Calculated properties

| compound | space group | system | theory | remark | result | experiment |
|---|---|---|---|---|---|---|
| gallium monophosphide | R-3m | - | PBE0@PBE | - | calculated smallest direct gap 2.560 eV | GaP (zincblende, F-43m): smallest direct gap 2.78 eV (300 K) |
| Al₂CoNb | I-4m2 | - | DFT (PBEsol) | - | ΔH_f -0.23 eV atom⁻¹ | - |
| WGeSi | Cm | +1.2% uniaxial strain along [100] | DFT (PBEsol) | - | longest Ge–neighbour distance in the first coordination sphere 2.750 Å; mean transverse strain ε_trans -0.195 % | - |
| Cd₆S₃Se₂Te | Cm | uniaxial [001] strain of -0.5% | DFT (PBEsol) | - | a-axis lattice constant 15.77 Å; b-axis lattice constant 4.275 Å; c 10.09 Å; ρ_calc 5.347 g/cm3; average nearest-neighbor distance 2.568 Å; minimum distance from Se to its nearest neighbors 2.613 Å | - |
| HfPtS4 | P2/m | - | PBE+D3(BJ) | - | ρ_calc 7.011 g/cm3; average nearest-neighbor distance 2.446 Å; a-axis lattice constant 5.623 Å; b-axis lattice constant 3.595 Å; c 5.884 Å; angle β between the conventional lattice vectors a and c 92.21 degrees | - |
| 1T-SnSe2 | P-3m1 | - | DFT-LDA | - | bulk elastic modulus 44 GPa | - |
| BiSb3Se2Te4 | Pm | - | PBE+D3(BJ) | - | ΔH_f -0.19 eV atom⁻¹ | - |
| B₂NP | R3m | under biaxial strain of +2% in the (0001) plane, other dimensions fixed | GFN1-xTB (tight binding) | without LO-TO splitting | highest Γ-point phonon frequency 930 cm^-1 | - |
| F₅FeKPd | Imma | - | PBE+U | - | ΔH_f -2.35 eV atom⁻¹ | - |
| ordered InP₀.₅Sb₀.₅ | R3m | at 8 GPa | DFT (PBE) | doubtful | DOS near E_F (about ±0.2 eV) 0.027 states/eV per atom | - |
| NaSrIn3P4 | P-43m | - | MACE-MPA-0 (machine-learned potential) | - | bulk elastic modulus 47 GPa | - |
| KFeSe2 | C2/c | +2% biaxial strain in the (001) plane | DFT (PBEsol) | - | maximum local spin moment 2.646 μ_B; E_strained − E_unstrained 2.313 meV/atom; average in-plane stress (tensile positive) 0.689 GPa | unstrained KFeSe2 (C2/c): ordered moment 3 μB (powder, for Fe, neutron diffraction) |
| ordered Sn₀.₅Si₀.₅O₂ | Cc | - | HSE06 hybrid DFT | - | calculated smallest direct gap 4.584 eV | - |
| AsCuO | Pnma | - | PBE+U+D3 | - | DOS near E_F (about ±0.4 eV) 0.066 states/eV per atom | - |
| K2AgBiI6 | Fm-3m | - | PW91 | doubtful: it includes the strain energy of another functional's geometry | ΔH_f -0.90 eV atom⁻¹ | - |
| CdCu₂O₄Sn | P-3m1 | under biaxial strain of +1% in the (10-10) plane, other dimensions fixed | DFT (PBEsol) | doubtful | net magnetization 0.07 μ_B/atom | - |